DFT results

Crystal  Symmetry  System  Method  Remark  Calculated E<sub>g</sub> [eV]  expt.
trigonal ordered Mg<sub>0.5</sub>Cd<sub>0.5</sub>S  P3m1  -  GW (G₀W₀@HSE06)  -  3.74  -
Cu3PSe4  Pmn21  -3% biaxial strain in the (001) plane  TASK  -  0.79  unstrained Cu3PSe4 (Pmn21): band gap 1.35 eV (optical band gap)
FrMnAs  P4/nmm  -  SCAN0  -  0.98  -
tetragonal Ge<sub>2</sub>Mn  P4/mmm  FM  PBEsol+SOC  -  0.00  -
orthorhombic LaOS  Cmce  under +3.6% shear between [100] and [001]  mBEEF  -  2.11  unstrained LaOS (Cmce): band gap 2.56 eV (powder, diffuse reflectance)
triclinic C<sub>10</sub>H<sub>8</sub>Br<sub>2</sub>F<sub>2</sub>N<sub>2</sub>Pd  P-1  0.5 GPa  HSE06 hybrid DFT  -  3.68  -
rhombohedral O<sub>3</sub>PbSn  R-3  10 GPa  HSE06 hybrid DFT  -  3.55  O3PbSn (Fd-3m) at ambient pressure: band gap 2.8 eV (powder, UV-vis diffuse reflectance)
monoclinic Al<sub>2</sub>Ga<sub>2</sub>In<sub>2</sub>SeTe<sub>5</sub>  Cm  uniaxial strain ε = +1.5% along [010]  HSE06+D3  -  1.62  -
rhombohedral Cr<sub>2</sub>InO<sub>6</sub>Ta  R3  -  HISS  doubtful: this method may have relaxed the cell to another structure than the given one  1.55  -
Ga3Al3N5As  Pmm2  -  MGGAC  -  0.00  -
rhombohedral ordered WS<sub>1.5</sub>Se<sub>0.5</sub>  R3m  R3m-ordered, unlike-pair fraction 20%  rVV10  -  0.30  -
RbCuF6  R-3m  on the lattice of RbAgF6  ωB97X  -  7.65  -
monoclinic C<sub>6</sub>H<sub>8</sub>N<sub>2</sub>  P2<sub>1</sub>/c  3 GPa  HSE06+D3(BJ)  -  3.74  -
CdH12TeO9  R3  at 4.5 GPa  DFT (PBEsol)  -  4.11  -
orthorhombic MoN  Pnma  under uniaxial strain of -2.4% in the [001] direction, other dimensions fixed  r2SCAN meta-GGA  -  0.00  unstrained MoN (P63mc): band gap 0 eV (a metal, no gap)
triclinic C<sub>4</sub>H<sub>8</sub>N<sub>10</sub>O<sub>8</sub>  P-1  -1.5% isotropic strain within the (001) plane  r2SCAN+D3(BJ)  -  2.83  -
rhombohedral B<sub>4</sub>Ga<sub>3</sub>N<sub>4</sub>P<sub>3</sub>  R3m  -  DFT-LDA  -  0.00  -
SnC2N2Te2  P-1  -  HLE16  -  2.16  -
PbHg4Se2Te3  C2/m  -  r2SCAN meta-GGA  -  0.00  -
LuHgSn2  P4/nmm  -  r2SCAN+rVV10+SOC  -  0.00  -
Cu4AlInS6  Cm  -2% uniaxial strain along [001]  rev-vdW-DF2  -  0.00  -
trigonal Mo<sub>3</sub>S<sub>2</sub>Se<sub>4</sub>Te<sub>2</sub>Ti  P3m1  -  r2SCAN+rVV10  -  0.00  -
C7H3F2P  P21/m  -  HISS+SOC  -  3.68  -
monoclinic AcLaSeTe<sub>3</sub>Tl<sub>2</sub>  C2/m  -  PBE0  -  2.46  -